1. CrTaO4 (C2/m): DFT-HSE06 calculated minimum direct band gap 4.06 eV, calculated SOC-corrected band gap 4.06 eV; vs expt.: CrTaO4 (alloy, P42/mnm): band gap = 2.82 eV (UV-vis diffuse reflectance)